Computed values

Q: What does r2SCAN+D3(BJ)-ATM give for Ga$_3$LaSc$_2$ [No. 123] (-1.6% biaxial strain in the (001) plane)?
A: The average volume per atom is 20 Å^3/atom.

Task: estimate the HSE06+D3(BJ) result for HfNbSe$_2$Te$_2$ [No. 164].
Answer: average volume per atom 23 Å^3/atom

Q: What does HSE03 give for CoRuY$_4$ [No. 97]?
A: The average volume per atom is 24 Å^3/atom.

Task: estimate the r²SCAN result for Ca$_2$GaRu$_2$Si [No. 99].
Answer: average volume per atom 21 Å^3/atom

Task: estimate the PET-OMat-S (machine-learned potential) result for MoTa$_4$Ti [No. 12].
Answer: average volume per atom 18 Å^3/atom

Task: estimate the r2SCAN+rVV10 result for ordered HfSSe$_{0.5}$Te$_{0.5}$ [No. 156].
Answer: average volume per atom 25 Å^3/atom

Task: estimate the HSE12s result for Cu$_{10}$InSn [No. 12] (-2.4% biaxial strain in the (010) plane).
Answer: average volume per atom 14 Å^3/atom

Task: estimate the r²SCAN result for CaLa$_2$OPt [No. 123].
Answer: average volume per atom 23 Å^3/atom

Q: What does SCAN give for Na$_2$Rh [No. 225] (at 3 GPa) (remark: doubtful)?
A: The average volume per atom is 23 Å^3/atom.

Task: estimate the OFR2 result for ZnZr$_5$ [No. 189].
Answer: average volume per atom 21 Å^3/atom

Task: estimate the PET-OMat-S (machine-learned potential) result for NiSi$_2$Y$_2$Zn [No. 25].
Answer: average volume per atom 19 Å^3/atom

Task: estimate the r²SCAN result for As$_2$Au$_6$O$_6$SSe [No. 146].
Answer: average volume per atom 19 Å^3/atom

In experiments on InRbS2 (C2/c), the volume is 29.33 Å³/atom (diffraction).
Q: What does optB88-vdW give for InRbS$_2$ [No. 140]?
A: The average volume per atom is 28 Å^3/atom.

Task: estimate the MACE-MPA-0 (machine-learned potential) result for ordered Sc$_{0.75}$In$_{0.25}$N [No. 221] (at 7.5 GPa).
Answer: average volume per atom 11 Å^3/atom

Task: estimate the r2SCAN+rVV10+SOC result for La3O2S [P-3m1].
Answer: average volume per atom 19 Å^3/atom

Task: estimate the HSE06+D3(BJ) result for BrClHg$_3$Sb$_2$ [No. 1].
Answer: average volume per atom 32 Å^3/atom

Q: What does r2SCAN+rVV10 give for LiO$_6$ScSn$_2$ [No. 146] (+2.4% uniaxial strain along [0001])?
A: The average volume per atom is 11 Å^3/atom.

Task: estimate the OFR2 result for CGeSi$_2$ [No. 115].
Answer: average volume per atom 15 Å^3/atom

Q: What does r²SCAN give for Cu$_2$IrTi [No. 129]?
A: The average volume per atom is 13 Å^3/atom.

Task: estimate the PET-MAD-S 1.6 (machine-learned potential) result for BrF$_2$Rb [No. 166].
Answer: average volume per atom 27 Å^3/atom

Task: estimate the r²SCAN result for Hf$_3$P$_4$Ta [No. 156].
Answer: average volume per atom 17 Å^3/atom

Task: estimate the GGA-PBEsol result for IrIn2 [Fm-3m].
Answer: average volume per atom 21 Å^3/atom

Q: What does vdW-DF3-opt1 give for AuBi$_2$Ga [No. 160]?
A: The average volume per atom is 32 Å^3/atom.

Q: What does r²SCAN give for CoTe [No. 194]?
A: The average volume per atom is 17 Å^3/atom.